First-principles data

GGA-PBE gives Pb4SSeTe2 (space group Pmm2) an energy of formation of -0.45 eV per atom.

HSE06@PBE predicts that the orthorhombic Ta2O5 (010) surface (space group Pmmn, No. 59) (19.5 Å thin film) has an ionization potential of 6.81 eV.

SevenNet-l3i5 (machine-learned potential) predicts that sulfur-site phosphorus in rhombohedral Tl3SbS3 (space group R3m, No. 160) (1/12 substitution) has a substitution energy of 1.27 eV.

GGA-PBE gives In3Al2GaZn3O12 (space group Cm) a volume of 11.8 Å³ per atom.

GGA-PBE gives a thin film exposing the (110) face of HfSi2 (around 11 angstroms thick, outermost hafnium swapped out for titanium) (remark: doubtful) a density of states within about 0.2 eV of the Fermi level of 0.355 states/eV per atom.

GGA-PBEsol gives the trigonal AlCuNi (11-20) surface (space group P3m1, No. 156) (5.3 Å thin film) a mean distance to the nearest neighbour of 2.382 Å, a distance between the film's outermost nuclei of 4.289 Å and a shortest distance between two atoms of 2.317 Å.

DFT-LDA gives HfSTe (space group P3m1) a density of states within about 0.2 eV of the Fermi level of 0.245 states/eV per atom.

GGA-PBE gives neutral antisite indium on the scandium sublattice (site 1 of 4) in monoclinic InSc4YN6 (space group C2, No. 5) (36-atom supercell) a mean outward shift of the defect site's first shell of neighbours of 0.064 Å and a largest shift of a host atom of 0.086 Å.

As measured, As2Se3 (P21/c) has a volume of 25.62 Å³/atom (diffraction). PET-OMat-S+D3(BJ) (machine-learned potential) gives As2Se3 (space group R-3m) a volume of 22.8 Å³ per atom.

r2SCAN meta-GGA gives the (11-20) surface of LaNi2Si (space group R-3m) (4.0 Å film) a surface energy of 1.57 J/m².

GGA-PBEsol gives orthorhombic SiCO4 (space group C2221, No. 20) a bulk modulus of 54 GPa.

GGA-PBEsol predicts that indium-site lead (site 1 of 2) in rhombohedral GaAlIn2S6 (space group R3, No. 146) (1/6 substitution) has a substitution energy of 1.28 eV.

WC predicts that Hf2TiCN2 (space group Imm2) (remark: doubtful: it includes the strain energy of another functional's geometry) has an energy of formation of -1.80 eV per atom.

GGA-PBEsol gives monoclinic Al5Pt2Ni2Ir (space group Cm, No. 8) a volume of 14.3 Å³ per atom.

GGA-PBEsol predicts that palladium-site silver (next to 4 Au and 8 Pd) in tetragonal AuPd6Mg (space group P4/mmm, No. 123) (1/24 substitution) has a substitution energy of 0.04 eV.

DFT-LDA gives the neutral nitrogen vacancy in AlN (36-atom supercell) (remark: doubtful: the moment doesn't fit the electron count, so bands are partly filled on this k-mesh) a net spin moment of the cell of 0.558 μB and a largest spin moment on one atom of 0.131 μB.

GGA-PBEsol predicts that neutral copper at an interstitial site in hexagonal Ge3C (space group P63mc, No. 186) (32-atom supercell) has a density of states within about 0.4 eV of the Fermi level of 0.210 states/eV per atom.

r2SCAN meta-GGA gives a neutral N vacancy (site 1 of 6) in Ta5NbN6 (space group Pm) (24-atom cell, from the pure elements) a defect formation energy of 3.66 eV.

GGA-PBE gives tetragonal Ag2SrSi2 (space group I4/mmm, No. 139) a density of states within about 0.4 eV of the Fermi level of 0.311 states/eV per atom.

HSE06 hybrid DFT gives the trigonal ordered Ge0.75Sn0.25 (10-10) surface (space group P-3m1, No. 164) (H-passivated thin film, t = 3.6 Å) a calculated smallest direct gap of 1.913 eV.

Measurements on Ba0.5Sr0.5TiO3 (alloy, Pm-3m) find an optical gap of 3.2 eV (film, spin-coated at 8000 rpm on Si(100), annealed 850 C, reflectance Tauc plot). HSE06 hybrid DFT gives a neutral Sr-on-Ti antisite in BaSrTi2O6 (space group Pm) (30-atom cell) a calculated widest gap near the Fermi level of 3.838 eV and a calculated gap between filled and empty levels of 3.838 eV.

PET-MAD-S 1.6 (machine-learned potential) gives the neutral nitrogen vacancy (next to 2 Sc and 4 Ti) in cubic Ti3ScN4 (space group Pm-3m, No. 221) (32-atom simulation cell, with respect to the elemental phases) a defect formation energy of 3.29 eV.

In experiments on Si3N4 (phase not stated), the mean surface energy is 1.8 J/m² (powder, clean, not oxidised). WC predicts that the β-Si3N4 (0001) surface (4.4 Å thin film) has a surface energy of 3.13 J/m².

Experimentally, PdK2Br4 (P4/mmm) has an optical gap of 1.82 eV (single crystal, 8 K, optical absorption). HSE06 hybrid DFT predicts that tetragonal PdK2Br4 (space group P4/mmm, No. 123) has a calculated band gap of 2.62 eV.

GGA-PBE gives the orthorhombic TiHfGe2Si2 (110) surface (space group F222, No. 22) (4.3 Å thin film) a work function of 4.35 eV.

DFT-LDA predicts that Sb substituting for Se in WMoS3Se (space group R3m) (under -1.5% of biaxial strain in the (0001) plane (on the ordered crystal's own axes), 1 in 4) (remark: doubtful: it includes the strain energy of another functional's geometry) has a substitution energy of 2.32 eV.

GGA-PBE predicts that the (10-10) surface of FeSi (space group P63/mmc) (7.2 Å film) has a mean distance to the nearest neighbour of 2.334 Å, a distance between the film's outermost nuclei of 6.265 Å and a shortest distance between two atoms of 2.328 Å.

r²SCAN+D4 predicts that rhombohedral AlInS3 (space group R32, No. 155) (remark: doubtful: it includes the strain energy of another functional's geometry) has an energy of formation of -1.02 eV per atom.

SCAN predicts that neutral oxygen at an interstitial site in monoclinic SnPb4S4Te (space group Cm, No. 8) (30-atom simulation cell, with respect to the elemental phases) (remark: doubtful: it includes the strain energy of another functional's geometry) has a defect formation energy of -0.73 eV.

DFT-LDA gives the monoclinic Al6As4SbP (010) surface (space group Cm, No. 8) (12.3 Å thin film) (remark: doubtful: it includes the strain energy of another functional's geometry) a surface energy of 0.93 J/m².

Experiment gives LiBi (P4/mmm) a = 3.368, c = 4.256 Å (CuAu (L1_0) type, room-temperature modification, 2-atom tetragonal cell) and a density of 7.43 g/cm³ (tetragonal, X-ray). GGA-PBE gives LiBi (space group P4/mmm) a lattice constant a of 3.360 Å, a lattice constant c of 4.264 Å, a density of 7.448 g/cm³, a mean distance to the nearest neighbour of 3.192 Å and a mean distance from Bi to its 12 nearest neighbours of 3.248 Å.

GGA-PBEsol gives the neutral indium vacancy in orthorhombic InCl (space group Cmcm, No. 63) (24-atom supercell) a mean outward shift of the defect site's first shell of neighbours of 0.109 Å and a largest shift of a host atom of 0.189 Å.